Simulation summary

crystal & symmetry & system & measured & method & remark & result \\
\hline
Ti4GaSn & P-6m2 & -4.5% biaxial strain in the (11-20) plane & - & PET-OMAD-S (machine-learned potential) & - & lowest optical phonon at the zone centre (negative if imaginary) 91.47 cm⁻¹ \\
PtAg3 & Pm-3m & -1% biaxial strain in the (111) plane & - & PET-OMAD-S (machine-learned potential) & - & energy relative to the unstrained cell 2.556 meV/atom; mean in-plane stress, positive in tension -2.643 GPa \\
cubic Cu2S & Pn-3m & - & Cu2S (P43212): volume 15.02 Å³/atom (diffraction) & HSE06 & - & volume 20 Å³ per atom \\
MoSn3S6Se2 & C2/m & - & - & PET-OMat-S (machine-learned potential) & without LO-TO splitting & top optical phonon 289 cm⁻¹ \\
monoclinic AgAl5 & P2/m & - & - & r2SCAN & - & volume 16 Å³ per atom \\
monoclinic MgGeP2O8 & C2/m & - & - & LDA & - & energy of formation -2.5 eV per atom \\
hexagonal ScO & P63/mmc & - & - & r2SCAN & doubtful & mean Fermi velocity 3.692 10⁵ m/s \\
trigonal Cd5S4Te & P3m1 & on the lattice of Hg5S4Te & CdS0.8Te0.2 (alloy, wurtzite, P63mc): optical gap 2.0 eV (film, direct allowed transition, optical transmission) & r2SCAN & doubtful: the gap is so narrow that the bands may be crossed or inverted & calculated smallest direct gap 0.137 eV \\
tetragonal CsCaTlF4 & I4mm & - & - & evGW0@r2SCAN & - & calculated smallest direct gap 7.476 eV \\
trigonal Li2TiF6 & P-31m & - & - & HSE06 & - & calculated smallest direct gap 6.981 eV \\
rhombohedral Pb2CdSn2S5 & R-3m & -1.5% biaxial strain in the (0001) plane & - & PBEsol & - & lowest optical phonon at the zone centre (negative if imaginary) 40.15 cm⁻¹ \\
tetragonal In5P2As3 & I-4m2 & - & - & GFN1-xTB (tight binding) & without LO-TO splitting & top optical phonon 340 cm⁻¹ \\
orthorhombic HfRh2Zn & Pmmm & - & - & r2SCAN-L & - & energy of formation -0.8 eV per atom \\
Y2CuAgSe4 & Cm & - & - & MACE-MPA-0 (machine-learned potential) & - & shear modulus (Hill average) 19.35 GPa; Young's modulus (Hill average) 50.05 GPa; highest zone-centre vibration of the computed cell 198.1 cm⁻¹; energy of mixing from YCuSe2 and YAgSe2 in the C2/m structure 22.39 meV/atom; Poisson's ratio (Hill average) 0.293; longitudinal speed of sound in a polycrystal 3.481 km/s \\
tetragonal VTa2W3 & P4/mmm & - & - & optB88-vdW & - & density of states within about 0.2 eV of the Fermi level 0.794 states/eV per atom \\
tetragonal TiIn3 & I4/mmm & - & - & HSE12s & - & elastic Debye temperature 289.2 K \\
orthorhombic Zn2GeO4 & Cmmm & - & Zn2GeO4 (R-3): volume 13.41 Å³/atom (diffraction) & r2SCAN & - & volume 10 Å³ per atom \\
rhombohedral HgZn3SeTe3 & R3m & - & - & N12 & without LO-TO splitting & top optical phonon 218 cm⁻¹ \\
tetragonal CaInAlTe4 & P4/nbm & - & - & r2SCAN & doubtful & mean electronic relative permittivity 8.168; long-wavelength refractive index (mean over directions) 2.858 \\
GaY2ScN4 & Cm & - & - & PET-OMAD-S (machine-learned potential) & - & lowest optical phonon at the zone centre (negative if imaginary) 71.16 cm⁻¹ \\
hexagonal YAlGa & P-6m2 & - & - & PBEsol & doubtful: it relaxed to a cell whose proportions differ from the given one's by over 8% & lowest optical phonon at the zone centre (negative if imaginary) 91.55 cm⁻¹; resistivity from phonons at 300 K (in the basal plane) 26.70 μΩ cm; resistivity from phonons at 300 K (along c) 26.52 μΩ cm; electron-phonon coupling constant λ 0.432; electrons' mean free path at 300 K 6.666 nm \\
hexagonal TiZnGe & P-6m2 & - & - & HSE06 & doubtful: it relaxed to a cell whose proportions differ from the given one's by over 8% & elastic constant C44 65.34 GPa \\
orthorhombic Mg2BiAsO6 & Cmcm & - & - & r2SCAN+D4 & - & volume 13 Å³ per atom \\
CuAl3 & Pmmn & - & - & r2SCAN & - & density 4.110 g/cm³; mean distance to the nearest neighbour 2.580 Å; lattice constant a 2.781 Å; lattice constant b 3.880 Å; lattice constant c 10.82 Å; mean distance from the Cu site to its 12 nearest neighbours 2.682 Å \\